Within DFT-PBE, ordered CdSe0.5S0.5 [Ima2] is found to have a mean atomic volume of 27.9 Å3/atom.

Within DFT-PBE, CrN (chromium nitride) [I4/mmm] ((001) biaxial strain, ε = -2.4%) is found to have a mean atomic volume of 8.5 Å3/atom. In the lab, unstrained CrN (Fm-3m) shows a volume of 8.92 Å³/atom (diffraction).

ordered Sc0.5In0.5N [P4/mmm] (at 3 GPa) was studied in MS2, where its mean atomic volume equals 11.9 Å3/atom.

Within CHGNet 0.3.0 (machine-learned potential), YCuCoP2 [I-4m2] (-3% uniaxial strain along [001]) is found to have a mean atomic volume of 14.5 Å3/atom.

ordered Si0.5Sn0.5 [P-3m1] was studied in PET-OMat-S (machine-learned potential), where its mean atomic volume equals 27.6 Å3/atom.

ordered InP0.5As0.5 [P3m1] was studied in DFT-PBE, where its mean atomic volume equals 28.0 Å3/atom.

ordered W0.75Mo0.25Se2 [Imm2] was studied in PET-OMat-S+D3(BJ) (machine-learned potential), where its mean atomic volume equals 19.9 Å3/atom.

Within PET-OMat-S (machine-learned potential), PtPdNi2Si4 (platinum palladium nickel silicide) [Pm] is found to have a mean atomic volume of 13.7 Å3/atom.

Within DFT-PBEsol, Ba3SrMo4O16 (barium strontium molybdenum oxide) [P1] is found to have a mean atomic volume of 15.9 Å3/atom.

Within DFT-PBEsol, FePt [Pm-3m] (remark: not the ground state) is found to have a mean atomic volume of 13.8 Å3/atom. As measured, FePt (P4/mmm) has a volume of 13.70 Å³/atom (diffraction).

Within PET-MAD-S 1.6 (machine-learned potential), fcc Ir [Fm-3m] is found to have a mean atomic volume of 14.3 Å3/atom. In experiments on it, the volume is 14.15 Å³/atom (diffraction).

Ru6GeAs [R-3m] was studied in PET-OMat-S (machine-learned potential), where its mean atomic volume equals 14.3 Å3/atom.